{"compound": "Zn4AgLa5", "system": "(110) slab, about 8 Å thick, with lithium in place of the outermost silver", "method": "DFT-PBEsol", "work function [eV]": 3.18}
{"compound": "ordered Sn0.4Si0.2Ge0.4", "space_group": "C2/m, monoclinic", "system": "(0 1 0) surface plane, 7.6 Å thick layer", "method": "WC", "remark": "doubtful: it includes the strain energy of another functional's geometry", "surface energy [J/m²]": 0.66}
{"compound": "Sc2InN3", "space_group": "P4/nmm", "system": "Si substituting for N (next to 1 In and 5 Sc), 8.33% Si", "method": "DFT-HSE06", "theoretical gap between filled and empty levels [eV]": 0.000}
{"compound": "cesium hexachlorostannate", "space_group": "P-3m1, trigonal", "system": "neutral vacancy on the Cl sublattice (V_{Cl}), calculated in a cell of 27 atoms", "measured": "undoped Cs2SnCl6 (cubic vacancy-ordered perovskite, Fm-3m): optical gap = 4.4 eV (powder, optical absorption)", "method": "HISS", "theoretical widest gap near the Fermi level [eV]": 2.494, "theoretical gap between filled and empty levels [eV]": 1.506, "net spin moment of the cell [μB]": 1, "largest spin moment on one atom [μB]": 0.255}
{"compound": "InTe", "space_group": "Fm-3m", "system": "Ta substituting for In, 1 in 16", "method": "DFT-PBEsol", "density of states within about 0.4 eV of the Fermi level [states/eV per atom]": 0.429}
{"compound": "Pd13Te3", "space_group": "Fd-3m, cubic", "system": "substitutional In on the Pd site (In_{Pd}) (next to 10 Pd and 4 Te), 1 of 26 replaced", "method": "HISS", "density of states within about 0.4 eV of the Fermi level [states/eV per atom]": 0.391}
{"compound": "CdNaCsO2", "space_group": "C2/c, monoclinic", "method": "DFT-PBEsol", "volume [Å³ per atom]": 18.8}
{"compound": "Ga5NiIr6", "space_group": "Immm, orthorhombic", "system": "(0 0 1) surface plane, 19.1 Å thick layer", "method": "DFT-HSE06", "remark": "doubtful", "work function [eV]": 5.07}
{"compound": "Ni4MgP2", "space_group": "R-3m, rhombohedral", "system": "(11-20) surface plane, 9.4 Å thick layer", "method": "DFT-HSE06", "work function [eV]": 4.74}
{"compound": "Pt3VSe6Te2", "space_group": "P-3m1, trigonal", "system": "substitutional Cr on the Pt site (Cr_{Pt}) (next to 6 Te), 1 of 9 replaced", "method": "r2SCAN+rVV10", "density of states within about 0.4 eV of the Fermi level [states/eV per atom]": 0.360, "spin polarisation near the Fermi level [%]": 56.48, "net spin moment of the cell [μB]": 6.664, "largest spin moment on one atom [μB]": 3.048}
{"compound": "Ni3CoGe4", "space_group": "Pm, monoclinic", "system": "neutral vacancy on the Ge sublattice (V_{Ge}) (site 3 of 4), 32-site supercell, all Δμ = 0 relative to the elemental phases", "method": "DFT (LDA)", "remark": "doubtful: it includes the strain energy of another functional's geometry", "formation energy [eV]": 3.10}
{"compound": "Nb4SiC2", "space_group": "Cmcm, orthorhombic", "system": "neutral vacancy on the Nb sublattice (V_{Nb}) (4-fold site), 42-site supercell, all Δμ = 0 relative to the elemental phases", "method": "DFT-PBEsol", "formation energy [eV]": 4.70}